Calculated properties

formula, symmetry, functional, remark, result, expt.
Nb2NCl2, R-3m, rev-vdW-DF2, -, enthalpy of formation -1.26 eV atom⁻¹, -
Y2AsO4(N3), P-1, r2SCAN+rVV10, -, "lowest optic-mode frequency ω_opt,min 74 cm⁻¹; highest zone-centre vibrational frequency including the LO shift 2265 cm⁻¹; combined spectral width of the hyperbolic regions 565 cm⁻¹; lowest polar phonon frequency 95 cm⁻¹", -
Zr2RuN2, I4/mmm, DFT-r2SCAN, -, net magnetic moment μ 0.00 μB per atom, -
CuHgSI, Pmc21, r2SCAN+D4, -, atomic volume 25.8 Å^3/atom, CuHgSI (Pna21): volume 26.11 Å³/atom (diffraction)
LiPd2CuH, P4/mmm, anisotropic Eliashberg theory in PBEsol, -, T_c (aniso. Eliashberg) 1.3 K, -
sodium hafnate (Na2HfO3), C2/m, r2SCAN+rVV10, -, atomic volume 12.1 Å^3/atom, -
Sr2LaAlO5, Fmmm, DFT-r2SCAN, -, net magnetic moment μ 0.00 μB per atom, -
Rb2GeTe2Se, C2/m, r2SCAN+rVV10, -, enthalpy of formation -0.84 eV atom⁻¹, -
Al(HF2)F2, Cccm, DFT-r2SCAN, -, atomic volume 10.2 Å^3/atom, -
Be2SnAs2, P-3m1, DFT-HSE06, -, net magnetic moment μ 0.00 μB per atom, -
RbLi2LaF6, P4/mmm, DFT-r2SCAN, -, calculated density 4.85 g/cc; energy above the lowest-energy combination of other phases 38 meV per atom; crystal binding energy relative to isolated atoms 4.94 eV atom⁻¹, -
Mg2RuH6, C2/m, DFT-HSE06, -, calculated direct band gap 4.57 eV, -
LiMnSb, P4/nmm, DFT-HSE06, -, calculated direct band gap 1.78 eV, -
K2AgBi, Cmcm, r2SCAN+rVV10, -, enthalpy of formation -0.40 eV atom⁻¹, -
RhHgCd, I4/mmm, DFT-r2SCAN, -, calculated density 10.97 g/cc; electronic DOS g(E_F) 0.341 per eV per atom, -
orthorhombic LaInO3, Pnma, DFT-r2SCAN, without LO-TO splitting, highest phonon wavenumber at q = 0 (without LO–TO splitting) 611 cm⁻¹, -